| crystal | space group | case | method | remark | result | experimental value |
|---|---|---|---|---|---|---|
| AgGaTe<sub>2</sub> | P-4m2 | - | r2SCAN+rVV10 | - | mean atomic volume 30.2 Å^3/atom | AgGaTe2 (I-42d): volume = 29.51 Å³/atom (diffraction) |
| Mg8Zn3GaSe12 | P1 | - | HSEsol | - | net spin moment 0.00 μB/atom | - |
| Mn3Ge | I4mm | - | r²SCAN | - | maximum local magnetic moment 3.49 μB; spin polarization ratio at the Fermi energy (absolute value) 0.00 % | Mn3Ge (D0_19, P63/mmc): ordered moment = 2.4 μB (for Mn, 77 K, composition Mn3.4Ge) |
| anti-CdCl2-type Cs<sub>2</sub>O | - | - | HSE06+D3 | - | mean atomic volume 33.3 Å^3/atom | volume = 33.10 Å³/atom (diffraction) |
| Bi<sub>2</sub>Co<sub>2</sub>GeIrVZr<sub>2</sub> | Imm2 | - | r²SCAN | - | net spin moment 0.00 μB/atom | - |
| AuCsSn<sub>15</sub>Te<sub>15</sub> | P1 | - | r²SCAN | - | density ρ 6.26 g/cc; energy relative to the most stable decomposition products 44 meV per atom; atomisation energy per atom 2.99 eV/atom | - |
| Cu<sub>2</sub>O<sub>7</sub>V<sub>2</sub> | Cmcm | - | r2SCAN+U+rVV10 | - | mean atomic volume 12.9 Å^3/atom | Cu2O7V2 (Fdd2): volume = 12.67 Å³/atom (diffraction) |
| HgSe<sub>2</sub>Zn | I-42d | (102)-oriented surface | r2SCAN+rVV10 | - | γ<sub>surf</sub> 0.42 J m-2 | - |
| Fe<sub>2</sub>GaZr | Fm-3m | - | r²SCAN | - | density ρ 7.61 g/cc; energy relative to the most stable decomposition products 276 meV per atom; atomisation energy per atom 4.55 eV/atom; DOS(E<sub>F</sub>) 0.76 per eV per atom | - |
| Ga<sub>4</sub>MnRh<sub>3</sub> | I4/mmm | - | r²SCAN | - | ΔE<sub>f</sub> -0.53 eV/atom | - |
| pyrite N<sub>2</sub>Re | - | - | r²SCAN | - | computed smallest direct band-gap energy E<sub>g</sub>,dir 0.68 eV | - |
| As<sub>3</sub>In<sub>5</sub>P<sub>2</sub> | Imm2 | - | HSE | - | computed smallest direct band-gap energy E<sub>g</sub>,dir 0.71 eV; computed E<sub>gap</sub> with SO coupling 0.63 eV | As3In5P2 (alloy, F-43m): band gap = 0.79 eV (film, 77 K, photoluminescence) |
| Ba<sub>7</sub>Bi<sub>3</sub>NaSe<sub>3</sub> | R3 | neutral selenium vacancy, selenium chemical potential at its upper limit | r²SCAN | - | defect formation energy 4.88 eV | - |
| Cl<sub>8</sub>Na<sub>2</sub>Ti<sub>3</sub> | R-3m | - | r2SCAN+U | the magnetic order is undecided | maximum local magnetic moment 1.57 μB; net magnetization 0.07 T; energy by which FM order is favored over the best competing order -17 meV per magnetic atom | - |
| GaO<sub>6</sub>SnTa | Pbcn | (011)-oriented surface | r²SCAN | - | γ<sub>surf</sub> 1.48 J m-2 | - |
| Al<sub>2</sub>Ga<sub>4</sub>Mg<sub>3</sub>Te<sub>12</sub> | C2 | - | r²SCAN | - | density ρ 4.68 g/cc; energy relative to the most stable decomposition products 0 meV per atom; atomisation energy per atom 3.06 eV/atom | - |
| Hf<sub>3</sub>N<sub>5</sub>RbZr | R3m | - | r²SCAN | - | K<sub>0</sub> 175 GPa | - |
| NbPrRu<sub>2</sub> | P4/mmm | - | r²SCAN | - | K<sub>0</sub> 153 GPa | - |
| B<sub>2</sub>Co<sub>2</sub>ReW | Pmn2<sub>1</sub> | - | r²SCAN | - | net spin moment 0.00 μB/atom | - |
| Na4W11Si18 | I4/mmm | - | r2SCAN+rVV10 | the magnetic order is undecided | net spin moment 0.03 μB/atom | - |
| ScTaO4 | I41md | - | r²SCAN | - | K<sub>0</sub> 213 GPa | - |
| Ag<sub>2</sub>Ba<sub>5</sub>F<sub>5</sub>Li<sub>3</sub>Te<sub>5</sub> | P2/c | - | HSE | - | mean atomic volume 24.9 Å^3/atom | - |
| BaBiO<sub>6</sub>Sb | P312 | - | r²SCAN | - | mean atomic volume 16.6 Å^3/atom | - |
| HO<sub>2</sub>Sc | I4/m | - | r²SCAN | - | mean atomic volume 12.0 Å^3/atom | - |
| SSiTe | P2<sub>1</sub>/c | - | r2SCAN+D4 | - | computed VBM–CBM gap 1.81 eV | - |
| BeThPO4N | P21/c | - | r²SCAN | - | K<sub>0</sub> 164 GPa | - |
| B<sub>2</sub>Ir<sub>2</sub>Sr | Fddd | - | r²SCAN | - | mean atomic volume 15.3 Å^3/atom | volume = 15.19 Å³/atom (diffraction) |
| Ni5OF8 | P-1 | - | r2SCAN+U | - | mean atomic volume 11.1 Å^3/atom | - |
| Co5Ge2Sb | I4/mcm | - | r²SCAN | - | ΔE<sub>f</sub> 0.15 eV/atom | - |
| AlGe<sub>3</sub>Pt<sub>4</sub>Ti<sub>4</sub> | P-43m | - | r²SCAN | - | ΔE<sub>f</sub> -0.94 eV/atom | - |
| InNb2MoO6 | Amm2 | (010) surface | r²SCAN | - | r2SCAN molecular adsorption energy of H<sub>2</sub> -0.23 eV | - |
| K2Y3BO4N2 | R-3m | - | r²SCAN | - | shear modulus G 46 GPa; E-modulus 118 GPa | - |